Calculated properties

With PET-OMAD-S (machine-learned potential), we obtain for V3Mo4 [R-3] a V/N of 14.2 Å3/atom.
With r2SCAN, we obtain for C15 NbCo2 [Fd-3m] (+3% uniaxial strain along [001]) a calculated density of 9.327 g/cm³, a mean nearest-neighbour (NN) spacing of 2.475 Å, a shortest Co–X distance (X in the first shell) of 2.337 Å, a largest Co–ligand distance in the first coordination shell of 2.383 Å and an average strain perpendicular to the loading direction of -0.903 %.
With HSE06, we obtain for chalcopyrite silver aluminium selenide (+0.5% (001) biaxial strain) a calculated bandgap of 2.32 eV. Experimentally, unstrained AgAlSe2 (I-42d) has a band gap of 2.7 eV (powder, diffuse reflectance).
Calculations on CoFe7 [Fm-3m] with HSE06 (remark: doubtful) yield a V/N of 12.6 Å3/atom.
Calculations on Nb2WMoO8 [Cmmm] with PBEsol yield a total magnetic moment per atom of 0.05 Bohr magnetons per atom.
With PBEsol, we obtain for germanium (Ge) [R-3m] a V/N of 19.0 Å3/atom. In the lab, Ge (Fd-3m) shows a volume of 22.63 Å³/atom (diffraction).
With DSH, we obtain for SrB2S4 [R-3] (+1% (0001) biaxial strain) a calculated minimum vertical band gap of 4.858 eV.
With HSE06, we obtain for CuV2O6 [P-1] (+2% uniaxial strain along [001]) (remark: doubtful) an electron effective mass m* of 2.34 m₀.